MnCr2O7 (C2); r²SCAN+U; formation energy per atom -1.75 eV per atom
Ga2PtMn2 (R-3m); r²SCAN+rVV10; formation energy per atom -0.37 eV per atom
FeTiI4 (P-3m1); r²SCAN+U; density 4.76 g/cm3; energy above the lowest-energy combination of other phases 4 meV atom⁻¹
Mn2Ca3P2F4 (I4/mmm); r²SCAN; formation energy per atom -2.77 eV per atom
PtScB2 (Pnma); r²SCAN; computed energy gap 0.00 eV
NbMnO4 (I41md); PBE; formation energy per atom -2.21 eV per atom
Fe3Ti3Si2B (P-62m); PBE; density 5.78 g/cm3; energy above the lowest-energy combination of other phases 47 meV atom⁻¹; energy of cohesion 5.82 eV per atom; DOS at EF 0.27 per eV per atom
MgZr2Nb5 (P4/mmm); r²SCAN; modulus of rigidity 16 GPa; Young modulus 44 GPa
Co2EuAs2 (I4/mmm); HSE06; computed energy gap 0.00 eV
ZnLiN (Pnma); HSE06; computed direct band gap 1.99 eV [observed: ZnLiN (F-43m): band gap = 1.91 eV (at an unstated temperature)]
TaIrGe (Pnma); r²SCAN; average volume per atom 15.4 Å³/atom
Bi5Mn2Ba2K (Cmcm); r²SCAN; net spin moment 0.00 μ_B/atom